Computed values

KBiHf2O6 in I-42m, No. 121 was studied in PBEsol, where its CBM effective mass equals 0.46 m_0.
Within PBE+D3(BJ), Hf5S6Se2Te2 in Cm (-1% uniaxial strain along [100]) is found to have an atomic volume of 23.9 Å^3/atom.
Within LDA, silver telluride (Ag2Te) in Cmce, No. 64 (remark: doubtful: it includes the strain energy of another functional's geometry) is found to have a ΔH_f of 0.09 eV/atom. Experiment gives Ag2Te (P21/c) a formation enthalpy of -37.2 kJ/mol (298 K).
infinite-layer CaCuO2 (ε_biax = +2.4% in the (001) plane) was studied in LDA, where its a equals 3.877 Å, its cell length c equals 3.070 Å, its mass density equals 4.882 g/cm3, its average nearest-neighbor distance equals 2.072 Å, its shortest center-to-vertex distance in the Ca coordination polyhedron equals 2.472 Å and its maximum first-shell Ca–neighbour separation r_max equals 2.472 Å. In the lab, unstrained CaCuO2 (P4/mmm) shows a = 3.853, c = 3.177 Å (powder).
chalcopyrite ZnSiP2 in I-42d (on the lattice of ZnGeP2) was studied in PBEsol, where its lowest optical phonon frequency at Γ (imaginary shown as negative) equals 104.5 cm-1, its direction-averaged optical dielectric constant equals 10.96 and its orientationally averaged refractive index in the long-wavelength limit equals 3.310. Experiment gives unstrained ZnSiP2 (I-42d) an electronic permittivity of 9.26 (in the basal plane, 300 K, infrared reflectivity) and a refractive index of 3.06 (at 900 nm, in the basal plane, 300 K).
Within PET-OMat-S (machine-learned potential), BaMg2S3 in Cmcm, No. 63 (remark: without LO-TO splitting) is found to have a maximum zone-center phonon frequency (no LO-TO splitting) of 461 cm-1.
Li2SrNb2Se7 in I4/mmm was studied in PBE (remark: doubtful: it includes the strain energy of another functional's geometry), where its ΔH_f equals -0.87 eV/atom.
LuYAl2O6 in Imm2, No. 44 was studied in AM05, where its atomic volume equals 10.0 Å^3/atom.
Sr2TiRuO6 in I4/m, No. 87 ((001) in-plane biaxial strain of +1%, no out-of-plane cell relaxation) was studied in PBE, where its calculated bandgap energy equals 0.00 eV.
Ga2PSb in P-4m2 (+1% biaxial strain in the (001) plane) was studied in WC (remark: doubtful: the gap is so narrow that the bands may be crossed or inverted), where its calculated bandgap energy equals 0.05 eV.
indium bismuthide (InBi) in Immm, No. 71 was studied in AM05, where its density of electronic states g(E) within roughly 0.2 eV on either side of the Fermi level equals 0.442 states/eV per atom and its average Fermi velocity equals 11.54 10⁵ m/s.
TaV4Mo in F-43m, No. 216 was studied in PBE (remark: doubtful), where its density of electronic states g(E) within roughly 0.2 eV on either side of the Fermi level equals 0.454 states/eV per atom.
Within r²SCAN, In3Na5O4 in Pmm2, No. 25 ([010] axis strained uniaxially by +0.5%) is found to have an a of 3.495 Å, a unit-cell edge length b of 7.644 Å, a cell length c of 8.015 Å, a mass density of 4.059 g/cm3, an average nearest-neighbor distance of 2.244 Å and a shortest center-to-vertex distance in the In coordination polyhedron of 2.137 Å.
ordered CdS0.625Se0.375 in Pm, No. 6 (uniaxial [001] strain of +1%, laterally clamped) was studied in HSE06@PBE, where its calculated bandgap energy equals 1.74 eV.
Within PBE, wurtzite silicon carbide (wurtzite input cell) is found to have a calculated bandgap energy of 2.27 eV. As measured, it has a band gap of 3.2 eV (2H).
Sc4GaAl3N8 in Pm, No. 6 ([100] axis strained uniaxially by +2%) was studied in PBEsol, where its harmonic average of the effective mass of holes over crystal directions equals 0.319 m_0, its strain energy equals 4.701 meV atom⁻¹ and its uniaxial stress (tension positive) equals 7.568 GPa.
MgCdSn2O6 in R3, No. 146 was studied in rSCAN (remark: doubtful: it includes the strain energy of another functional's geometry), where its ΔH_f equals -2.05 eV/atom.
A 2D sheet of ordered Sc2S1.5Se1.5 was studied in HSE06, where its calculated smallest valence-to-conduction band gap at the same k-point equals 2.542 eV.
ordered Al1.5Ga0.5O3 in R3, No. 146 was studied in PBE, where its atomic volume equals 9.1 Å^3/atom.
Within PBEsol, a 2D sheet of Sb2SeTe2 (+1% uniaxial strain along the shortest lattice vector, other dimensions fixed) (remark: doubtful) is found to have an ionization potential (IP) of 5.49 eV.
NiIn2SnO6 in P-6m2, No. 187 was studied in PET-OMat-S (machine-learned potential), where its atomic volume equals 13.0 Å^3/atom.
Within PBE, BeZn2S2Se in P3m1, No. 156 is found to have an atomic volume of 19.3 Å^3/atom.
Within PBE+D3(BJ), W3MoS8 in Imm2 (+2.25% biaxial strain in the (010) plane) is found to have a calculated bandgap energy of 0.67 eV. Experiment gives Mo0.25W0.75S2 (alloy, P63/mmc) a band gap of 2.27 eV (1 layer, 300 K, scanning tunnelling spectroscopy).
Zr3N2 in R-3c (-0.5% biaxial strain in the (10-10) plane) was studied in r²SCAN, where its density of electronic states g(E) within roughly 0.2 eV on either side of the Fermi level equals 0.388 states/eV per atom.
ordered Ga0.4Al0.6As in R3m, No. 160 was studied in PBE, where its harmonic average of the effective mass of holes over crystal directions equals 0.138 m_0.
Within MACE-MPA-0 (machine-learned potential), BeMg2S2Se in P3m1, No. 156 is found to have an atomic volume of 21.6 Å^3/atom.
Within SCAN, simple cubic antimony (remark: doubtful) is found to have a density of electronic states g(E) within roughly 0.2 eV on either side of the Fermi level of 0.495 states/eV per atom.
Within HSE06@PBE, In3GaP4 in P3m1 (+1% uniaxial strain along [1-100]) is found to have a calculated bandgap energy of 1.04 eV. In the lab, In0.75Ga0.25P (P63mc) shows a band gap of 1.6 eV (nanostructure, 10 K, photoluminescence assigned to band-to-band emission).
Within PBE+D3(BJ), cinnabar (mercury sulfide) (remark: doubtful) is found to have a CBM effective mass of 0.70 m_0. Measurements on HgS (zinc blende, F-43m) find an electron mass of 0.05 m_e.
A sheet of WReSe4 was studied in r²SCAN, where its workfunction equals 4.87 eV.
Within TPSS, HfMo2 in Fd-3m (+1% uniaxial strain along [110]) is found to have a density of electronic states g(E) within roughly 0.2 eV on either side of the Fermi level of 0.526 states/eV per atom.
A 2D sheet of ZrPtS2Se2 (uniaxial ε = +4.5% along the shortest lattice translation) was studied in HSE06@PBE, where its calculated bandgap energy equals 1.20 eV.